Compound & Symmetry & System & Functional & Remark & Result & expt. \\
\hline
KInSn & F-43m, #216 & - & PBE+D3 & - & DOS near E$_{F}$ (about ±0.4 eV) 0.169 states/eV per atom & - \\
LiPdAl2 & Fm-3m & Ag substituting for Li, 1 in 8 & GGA-PBEsol & doubtful & substitution energy E$_{sub}$ 0.88 eV & - \\
SiC & P2$_{1}$, #4 & - & GFN1-xTB (tight binding) & - & atomic volume 11.6 Å3/atom & SiC (R3m): volume 10.33 Å³/atom (diffraction) \\
TaNbO5 & P21/m & - & GGA-PBEsol & - & closest atom–atom distance 1.793 angstrom & - \\
NiCuAg & Cmcm, #63 & - & MACE-MPA-0 (machine-learned potential) & - & formation enthalpy 0.16 eV atom⁻¹ & - \\
β-H$_{2}$NiO$_{2}$ & - & freestanding sheet, 4L & LDA & - & magnetic moment 0.40 μB per atom & - \\
Ga$_{2}$YInAl$_{2}$N$_{6}$ & Cm, #8 & - & r²SCAN & doubtful: it includes the strain energy of another functional's geometry & mixing energy relative to GaInAlN$_{3}$ and GaYAlN$_{3}$ in the C2/m structure -0.852 meV per atom & - \\
(11-20)-oriented SnSi$_{5}$ surface & P3m1, #156 & H-passivated thin film, t = 7.9 Å & GGA-PBEsol & - & surface energy referenced to the bulk and molecular H$_{2}$ 0.112 J/m2 & - \\